DFT results

Mn3Zn (R-3m)
functional: LDA
magnetization M: 0.00 μ_B/atom

Mg2 P1 Sb3 (Cmc2₁, no. 36)
functional: HSE06
theoretical band gap Eg: 0.64 eV

tetragonal perovskite potassium metaniobate
functional: vdW-DF2
volume: 13.9 A^3/atom
experiment: volume = 12.98 Å³/atom (diffraction)

Ca1 Ge1 Zn1 (P6₃/mmc, no. 194)
functional: r²SCAN
volume: 21.6 A^3/atom

As4 Ca1 (P2₁/c, no. 14)
functional: PBEsol
enthalpy of formation: -0.36 eV atom⁻¹

Mo2 S1 Te7 V2 (P3m1, no. 156), +1% uniaxial strain along [0001], other dimensions held
functional: HSE06+D3(BJ)
magnetization M: 0.18 μ_B/atom

Si4 Ti2 W1 Zr1 (Pmmm, no. 47)
functional: WC+SOC
DOS near EF (about ±0.2 eV): 0.642 states/eV per atom

C₂₈H₁₆N₂ (C2/c, no. 15), +3.6% shear strain between [010] and [001]
functional: HSE06+D3(BJ)
remark: doubtful: the cell isn't fully relaxed
theoretical band gap Eg: 2.17 eV

Cu₂ZnSnS₄ (copper zinc tin sulphide) (Pmc2₁, no. 26)
functional: SCAN+rVV10
remark: doubtful: it includes the strain energy of another functional's geometry
configurational energy (Pmn21 ordering taken as zero): 39.75 meV atom⁻¹

Cl1 H2 I3 La1 Sc1 (P3m1, no. 156)
functional: HSE06+D3
theoretical direct band gap: 2.782 eV

Ga2 Ge1 Ir4 Si1 Sr4 (I4mm, no. 107), +2.4% uniaxial strain along [100]
functional: vdW-DF-C09
DOS near EF (about ±0.4 eV): 0.480 states/eV per atom

Co1 Pb1 Sc2 (P4/mmm, no. 123)
functional: r²SCAN
remark: doubtful: it relaxed to a cell whose proportions differ from the given one's by over 8%
volume: 20.0 A^3/atom

Mo1 Nb2 Se8 W1 (Pmm2, no. 25)
functional: r2SCAN+D3(BJ)
enthalpy of formation: -0.82 eV atom⁻¹

Ge2 S1 Te3 Zn2 (P4/mmm, no. 123)
functional: SevenNet-0 (machine-learned potential)
polycrystalline shear modulus in the Voigt-Reuss-Hill approximation: 26.27 GPa
Young's modulus E in the Hill approximation: 66.67 GPa
elastic stiffness c11: 85.75 GPa
elastic stiffness c12: 44.00 GPa
elastic stiffness c13: 19.58 GPa
elastic stiffness c33: 95.63 GPa

Ge1 S2 Sn1 Te2 (P3̄m1, no. 164)
functional: LDA
DOS near EF (about ±0.2 eV): 0.413 states/eV per atom

O10 Ru9 (P1̄, no. 2)
functional: PBEsol
remark: without LO-TO splitting
top zone-centre optical mode: 640 cm^-1

La2Pd4GaAl3 (P-4m2)
functional: mBEEF
volume: 19.4 A^3/atom

As2 Ga5 P3 (C2, no. 5), -2% biaxial strain in the (010) plane
functional: PBEsol
conduction-band effective mass: 0.30 m0

Al1 B5 N3 Sb3 (Amm2, no. 38)
functional: rev-vdW-DF2
volume: 15.0 A^3/atom

Mn1 S1 Te1 (F4̄3m, no. 216)
functional: PBEsol
polycrystalline shear modulus in the Voigt-Reuss-Hill approximation: 38.70 GPa
Young's modulus E in the Hill approximation: 98.49 GPa
elastic stiffness c11: 113.2 GPa
elastic stiffness c12: 51.63 GPa
elastic stiffness c44: 45.10 GPa
VRH Poisson's ratio: 0.273

Sn2MoSe2Te4 (P3m1)
functional: rVV10
theoretical density: 6.346 g/cm3
average nearest-neighbour interatomic distance: 2.913 Å
unit cell dimension a: 3.751 Å
c-axis lattice parameter: 21.50 Å
mean distance d_avg of the 6 nearest atoms from the Sn site: 2.974 Å

MgNiAgIn (P-42m)
functional: PBEsol
DOS near EF (about ±0.4 eV): 0.394 states/eV per atom

Al2 S1 Se2 (Cc, no. 9), -0.5% uniaxial strain along [001]
functional: r²SCAN
reciprocal of the direction-averaged inverse hole effective mass: 1.529 m0
strain energy per atom: 0.153 meV atom⁻¹
longitudinal stress in uniaxial tension (+) or compression (−): -0.375 GPa

Ag1 Mo4 (I4/m, no. 87)
functional: PET-OMat-S (machine-learned potential)
enthalpy of formation: 0.34 eV atom⁻¹